[DFT (PBEsol)] Na3OsS4 (sodium osmium sulfide) (I4/mmm): mean atomic volume = 19.7 Å3/atom
[rVV10] ZrTiSe4 (P2/m), -1% biaxial strain in the (001) plane: mean atomic volume = 23.8 Å3/atom [measured: unstrained ZrTiSe4 (P2/m): volume 23.13 Å³/atom (diffraction)]
[DFT (r2SCAN)] Cs2Na2HfS4 (C222): mean atomic volume = 33.9 Å3/atom
[DFT (r2SCAN)] NbPt3 intermetallic (P21/m): mean atomic volume = 15.7 Å3/atom [measured: volume 15.35 Å³/atom (diffraction)]
[DFT (r2SCAN)] TiAu2Ga intermetallic (P4/mmm): mean atomic volume = 16.9 Å3/atom
[DFT (PBEsol)] Sc2GeTe (I-42d): mean atomic volume = 31.0 Å3/atom
[HSE06+D3(BJ)] tantalum ditelluride (TaTe2) (Fmm2): mean atomic volume = 24.8 Å3/atom [measured: TaTe2 (C2/m): volume 26.32 Å³/atom (diffraction)]
[PET-OMat-S (machine-learned potential)] Nb2CoIrNi8 intermetallic (P-4m2), -0.8% [100] uniaxial strain: mean atomic volume = 12.1 Å3/atom
[DFT (PBEsol)] UNiSb (P63/mmc) (remark: doubtful: this method may have relaxed the cell to another structure than the given one): mean atomic volume = 18.2 Å3/atom
[DFT (r2SCAN)] Zr3Pt3Al2Ga (Amm2) (remark: doubtful: it relaxed to a cell whose proportions differ from the given one's by over 8%): mean atomic volume = 17.7 Å3/atom
[PET-OMat-S (machine-learned potential)] Ni2CuPb intermetallic (Pmmn): mean atomic volume = 14.3 Å3/atom
[DFT (r2SCAN)] ScP (P-6m2), -1.5% uniaxial strain along [11-20]: mean atomic volume = 19.5 Å3/atom [measured: unstrained ScP (Fm-3m): volume 18.74 Å³/atom (diffraction)]
[DFT (r2SCAN)] CaMgCu2P2 (calcium magnesium copper phosphide) (P-3m1): mean atomic volume = 16.7 Å3/atom
[r2SCAN+rVV10] Ta4CoW5 intermetallic (P4/mmm): mean atomic volume = 16.1 Å3/atom
[DFT (r2SCAN)] Br6MgSbTl (P-31c): mean atomic volume = 35.1 Å3/atom
[hybrid DFT (HSE06)] WPd3Rh5 intermetallic (Imm2): mean atomic volume = 14.0 Å3/atom
[MACE-MPA-0 (machine-learned potential)] HfZrIrCo intermetallic (F-43m) (remark: not the ground state): mean atomic volume = 17.2 Å3/atom
[WC] LaCu intermetallic (P63/mmc): mean atomic volume = 23.8 Å3/atom
[GFN1-xTB (tight binding)] Ga8P7As (Fmm2): mean atomic volume = 22.7 Å3/atom
[DFT (PBEsol)] NaLaPb2O6 (sodium lanthanum lead oxide) (P4/mmm): mean atomic volume = 14.9 Å3/atom
[r2SCAN+D3(BJ)] In5Ga3Se8 (P3m1): mean atomic volume = 27.7 Å3/atom
[MACE-MPA-0 (machine-learned potential)] Rh2GaAs (rhodium gallium arsenide) (Pmc21): mean atomic volume = 15.8 Å3/atom
[DFT (PBEsol)] AsSU (P4/nmm): mean atomic volume = 19.1 Å3/atom [measured: volume 20.41 Å³/atom (diffraction)]
[rVV10] BrCN (Pmmn), biaxial ε_∥ = -0.8%, (010) plane: mean atomic volume = 21.2 Å3/atom